Simulation summary

r2SCAN0 gives In2S6Zn3 (P3m1) (using the r2SCAN-rVV10 relaxed structure) a calculated electronic band gap of 1.57 eV. Experimentally, it has an optical gap of 2.74 eV (extrapolated as for an indirect gap, at room temperature, by diffuse reflectance, on a powder).

LAK gives calcite-type VBO3 (R-3c) a calculated electronic band gap of 0.66 eV.